| compound | space group | system | theory | remark | result | observed |
|---|---|---|---|---|---|---|
| K6TaNbO16 | C2 | -3% biaxial strain in the (001) plane, other dimensions held | HSE06@PBE | - | computed minimum direct energy gap 5.388 eV | - |
| wurtzite indium(III) arsenide | - | - | PBEsol | - | lowest Γ-point phonon frequency excluding acoustic modes (imaginary reported as negative) 37.85 1/cm | - |
| HfSSe | P3m1 | - | PBE+D3(BJ) | - | formation energy from the elements -1.5 eV atom⁻¹ | - |
| MnZrO<sub>3</sub> | R3c | - | MACE-MPA-0 (machine-learned potential) | not the ground state | shear modulus (VRH average) 57.62 GPa; Young's modulus E in the Hill approximation 154.5 GPa; elastic stiffness constant C<sub>11</sub> 259.6 GPa; elastic stiffness constant C<sub>12</sub> 141.4 GPa; elastic stiffness constant C<sub>13</sub> 113.4 GPa; elastic stiffness constant C<sub>33</sub> 215.0 GPa | - |
| KScTi2O6 | Pmm2 | - | r²SCAN | doubtful | direction-averaged hole mass m<sub>h</sub> (harmonic mean) 2.169 m_0 | - |
| Pt2NBr | P-4m2 | - | optB88-vdW | - | shear modulus (VRH average) 27.21 GPa; Young's modulus E in the Hill approximation 75.62 GPa; elastic stiffness constant C<sub>11</sub> 168.7 GPa; elastic stiffness constant C<sub>12</sub> 54.52 GPa; elastic stiffness constant C<sub>13</sub> 98.80 GPa; elastic stiffness constant C<sub>33</sub> 223.3 GPa | - |
| Ga2SeS | - | sheet | WC | - | direction-averaged hole mass m<sub>h</sub> (harmonic mean) 2.852 m_0 | - |
| WTa<sub>3</sub>Se<sub>2</sub>Te<sub>6</sub> | P3m1 | - | r²SCAN | doubtful | electronic DOS in a window of about ±0.4 eV centered on the Fermi energy 0.550 states/eV per atom | - |
| HfSn<sub>4</sub>S<sub>8</sub>Se<sub>2</sub> | P3m1 | - | PET-MAD-S 1.6+D3(BJ) (machine-learned potential) | - | formation energy from the elements -0.8 eV atom⁻¹ | - |
| MnGaSe<sub>2</sub>I | P2/m | in the unit cell of MnGaSe<sub>2</sub>Br | MS2 | - | electronic DOS in a window of about ±0.2 eV centered on the Fermi energy 0.142 states/eV per atom; near-E<sub>F</sub> spin polarization 21.57 %; maximum local spin moment 4.343 μ_B | - |
| Sn<sub>2</sub>CGe | R3m | - | PBE | - | DOS(E<sub>F</sub>) 0.172 states/eV per atom | - |
| SnSiC<sub>2</sub> | P3m1 | P3m1 chemical order, 38% hetero-pairs | PET-OMAD-S+D3(BJ) (machine-learned potential) | - | elastic stiffness constant C<sub>44</sub> 87.38 GPa; Γ-point frequency of the computational cell's topmost phonon branch 869.4 1/cm; configurational energy relative to the ordered P3m1 structure containing 25% unlike pairs -3.130 meV/atom | - |
| GeSb<sub>2</sub>S<sub>4</sub> | I-4m2 | - | WC | - | volume 23 Å³ per atom | - |
| ScInN<sub>2</sub> | C2/m | [001], [010] shear strain component = +2.25% | PBEsol | - | lowest Γ-point phonon frequency excluding acoustic modes (imaginary reported as negative) 122.7 1/cm; one-third of the trace of the high-frequency dielectric tensor 9.582 | - |
| NaLiTaNbO<sub>6</sub> | R3 | - | SCAN | - | volume 11 Å³ per atom | - |
| CuNi<sub>3</sub> | I4/mmm | at a pressure of 6 GPa | PBEsol | - | electronic DOS in a window of about ±0.2 eV centered on the Fermi energy 1.225 states/eV per atom; ⟨v<sub>F</sub>⟩ 2.155 10⁵ m/s; near-E<sub>F</sub> spin polarization -65.69 %; maximum local spin moment 0.501 μ_B | - |
| Sn<sub>2</sub>SeCTe<sub>5</sub> | P3m1 | - | rev-vdW-DF2 | - | volume 28 Å³ per atom | - |
| GeSi<sub>3</sub> | R3m | (0001) plane strained biaxially by +1.5%, remaining dimensions unchanged | HSE06@PBE | - | computed E<sub>g</sub> 1.0 eV | - |
| HfPd<sub>2</sub>Te<sub>4</sub>Se<sub>2</sub> | P3m1 | - | LDA | - | electronic DOS in a window of about ±0.2 eV centered on the Fermi energy 0.483 states/eV per atom | - |
| vanadium(IV) oxide | - | ultrathin sheet, in the unit cell of WO<sub>2</sub> | PBE+U | - | workfunction 8.3 eV | - |
| InGa7Se7S | P3m1 | -1% uniaxial strain along [11-20] | PBE+D3(BJ) | - | m<sub>e</sub>* 0.12 m_0 | - |
| TiCSi2O8 | C2 | - | PBEsol | - | computed E<sub>g</sub> 3.6 eV | - |
| CdZn<sub>3</sub>O<sub>4</sub> | Pm | (001)-plane biaxial strain: -3% | HSE06 | - | computed minimum direct energy gap 1.855 eV | CdZn3O4 (alloy, P63mc): band gap 2.46 eV (film, near-band-edge luminescence) |
| Ge2TeSe | Pmc21 | -1.2% biaxial strain in the (001) plane | rVV10 | - | lowest Γ-point phonon frequency excluding acoustic modes (imaginary reported as negative) 10.90 1/cm | - |
| ZrCrN<sub>2</sub> | R-3m | - | MACE-MPA-0 (machine-learned potential) | - | volume 10 Å³ per atom | - |
| PbCdGeSe4 | I-4 | - | PBEsol | - | direction-averaged hole mass m<sub>h</sub> (harmonic mean) 0.670 m_0 | - |
| Li<sub>2</sub>AgAlN<sub>2</sub> | Pmn2<sub>1</sub> | at a pressure of 12 GPa | GW (G0W0 from PBE) | doubtful: the step to a band edge, which was taken from another method's bands, may not hold here | computed minimum direct energy gap 0.837 eV | - |
| WCu | Cmme | - | PBEsol | - | DOS(E<sub>F</sub>) 0.536 states/eV per atom; ⟨v<sub>F</sub>⟩ 5.861 10⁵ m/s | - |
| Ho<sub>2</sub>Hf<sub>3</sub>CrSb<sub>3</sub> | P6<sub>3</sub>/mcm | - | PBE | - | unit-cell edge length a 8.807 Å; c-axis length 5.952 Å | - |
| Pb<sub>2</sub>ZrHfO<sub>6</sub> | P4mm | - | SevenNet-l3i5 (machine-learned potential) | - | formation energy from the elements -2.5 eV atom⁻¹ | - |
| SiGe | P-3m1 | - | WC | - | direction-averaged hole mass m<sub>h</sub> (harmonic mean) 0.174 m_0 | - |
| Hf<sub>4</sub>Ti<sub>4</sub>Si<sub>5</sub> | Cmmm | - | WC | doubtful: it includes the strain energy of another functional's geometry | formation energy from the elements -0.3 eV atom⁻¹ | - |